First-principles data

Crystal & Symmetry & Functional & Result & measured \\
\hline
BaYMnS4 & P-1 & r2SCAN meta-GGA & formation energy relative to the convex hull 98 meV/atom; cohesive energy (E$_{coh}$) 4.87 eV per atom; mass density 3.98 g/cm^3 & - \\
SrSc$_{4}$In$_{5}$ & P4/mmm & r2SCAN meta-GGA & number of electrons in occupied 3d states per Sc atom 1.9; scandium 3d band centre (filled states only, Fermi level at zero) -1.67 eV; number of electrons in occupied 5s states per In atom 1.3; indium 5s band centre (filled states only, Fermi level at zero) -5.89 eV; number of electrons in occupied 5p states per In atom 2.5; indium 5p band centre (filled states only, Fermi level at zero) -2.44 eV & - \\
CsCu$_{2}$NbTe$_{4}$ & Pna2$_{1}$ & r²SCAN+rVV10 shifted to the HSE06 gap & RI (long-wavelength limit) 2.83; electronic contribution to the dielectric constant 8.03; RI at 589 nm 3.65; long-wavelength birefringence 0.114; Δn at 589 nm 0.196; optical absorption edge at 1 μm⁻¹ (direct transitions only) 1.90 eV & - \\
La$_{6}$NTe$_{5}$ & C2/m & r²SCAN+rVV10 & formation energy from the elements -1.72 eV per atom & - \\
RbPbCrCl$_{6}$ & P312 & HSE06 hybrid DFT & maximum absolute local magnetic moment on Cr (atomic-sphere integration) 2.77 Bohr magnetons & - \\
Ba$_{5}$Ho$_{8}$Zn$_{4}$O$_{21}$ & I4/m & r2SCAN meta-GGA & volume per atom 14.0 Å3/atom & volume 14.23 Å³/atom (diffraction) \\
MgCoCr4O8 & F-43m & r²SCAN+U & E(VB) − E(VB−1) in the spin channel of the valence-band maximum 0.06 eV & - \\
VS$_{2}$ & P6$_{3}$mc & r²SCAN+rVV10 & percentage of solar radiation absorbed by an opaque slab 57 %; luminous transmittance T$_{lum}$ for a 10 nm thin film 38 %; hyperbolic bandwidth 0.00 eV; average interband contribution to Im(ε) in the 800–2500 nm range 22 & - \\